## yttrium niobate (space group Cmc2₁)
HSE06 results
volume: 13.1 Å³ per atom
experiment: YNbO4 (C2/c): volume = 12.22 Å³/atom (diffraction)

## GeSi₃Sn₂ (space group P3m1)
PBEsol results
volume: 25.0 Å³ per atom